DFT results

[r²SCAN+rVV10] C16H12N2ClF (P-1), (010) surface: surface energy γ = 0.12 J m-2
[r²SCAN] cobalt(IV) oxide (CoO2) (I4/m): average volume per atom = 10.3 Å³ per atom; vs experiment: CoO2 (Cm): volume 10.12 Å³/atom (diffraction)
[r²SCAN] HoCoAl2 (Cmcm), (041) surface plane, no spin: work function φ = 3.70 eV
[r²SCAN+U] FeTa2S6 (P-31m): average volume per atom = 19.9 Å³ per atom
[r²SCAN+D4] P4O3S6 (P2_1/m), (120) surface plane: surface energy γ = 0.14 J m-2
[r²SCAN] Ba2MnO4 (Pnma): average volume per atom = 16.6 Å³ per atom
[r²SCAN] KSbB2O6 (Cc): magnetic moment = 0.00 μ_B/atom
[a study of an altermagnet's splitting in HSE06 (with r²SCAN+U's k-mesh correction)] nickel(II) tellurite (NiTeO3) (Pnma) (remark: from a coarse k-mesh): mean altermagnetic spin-splitting energy calculated with the HSE06 hybrid functional = 0.027 eV
[HSE06+D3] wurtzite cadmium(II) selenide: computed band gap Eg = 1.64 eV; vs experiment: band gap 1.74 eV (hexagonal)
[r²SCAN+rVV10] Li2MgH4 (Pbam): B0 = 37 GPa
[r²SCAN] CaAg2Te2 (P-3m1), (10-11) surface plane: ionization energy = 4.78 eV
[r²SCAN+rVV10] anti-Ruddlesden-Popper Sr4P2O: magnetic moment = 0.00 μ_B/atom